formula & symmetry & system & measured & method & remark & result \\
\hline
Na2CdSiSe4(100) surface & I-4 & 13.4 Å slab & - & DFT (PBEsol) & - & EA 3.70 eV \\
Ca5Pd4Ag(101) surface & P4/mmm & 3.4 Å slab & - & r2SCAN meta-GGA & - & surface energy γ 0.98 J m⁻² \\
BaAuSn(11-20) surface & P-6m2 & 12.2 Å slab & - & WC & - & work function φ 3.15 eV \\
Hg2Zn4STe5 & Cm & neutral Hg-on-Zn antisite defect (site 4 of 4), 36-atom cell, chemical potentials of the pure elements & - & r2SCAN meta-GGA & - & formation energy E_f 0.91 eV \\
LaTa2Fe3(110) surface & P4/mmm & 4.3 Å slab & - & AM05 & - & net magnetization 0.45 Bohr magnetons per atom \\
LiYS2 & R-3m & - & - & SG4 & - & volume per atom 19.5 Å^3/atom \\
MoNiCu(11-20) surface & P-6m2 & 8.2 Å slab & - & DFT-LDA & - & work function φ 5.33 eV \\
imiterite (Ag2HgS2) & P21/c & (010) surface, 7.9 Å film & - & HSE06 hybrid DFT & - & EA 4.20 eV \\
CaScS2 & R-3m & Cd substituting for Ca, 1 in 7 & - & HSE06 hybrid DFT & doubtful: it includes the strain energy of another functional's geometry & substitution energy E_sub 3.58 eV \\
NiAg4Al5 & Pm & Si substituting for Al (site 1 of 5), 1-in-20 replacement & - & r2SCAN meta-GGA & - & substitution energy E_sub 1.07 eV \\
SnC (tin carbide) & R-3m & - & - & r2SCAN meta-GGA & - & formation enthalpy 0.78 eV per atom \\
Ti6PdSn & Pm-3 & neutral Ti-on-Sn antisite defect, 32-atom cell, chemical potentials of the pure elements & - & r2SCAN meta-GGA & - & formation energy E_f 1.80 eV \\
Mg3Bi2 (magnesium bismuthide) & R-3c & (0001)-oriented surface, 14.3 Å slab & - & LAK & doubtful: it includes the strain energy of another functional's geometry & surface energy γ 0.33 J m⁻² \\
RuRhCrFeP4 & Pm & - & - & DFT (PBEsol) & - & formation enthalpy -0.68 eV per atom \\
Y3NiIn5 & P31m & - & - & DFT-LDA & - & N(E) within ~0.4 eV of E_F 0.423 states/eV per atom \\
CdCl2 (cadmium chloride) & R-3m & free-standing 2D crystal, 1 ML & bulk CdCl2 (R-3m): band gap = 6.4 eV (single crystal, near-normal-incidence reflectance) & rev-vdW-DF2 & - & calculated smallest direct gap 3.837 eV \\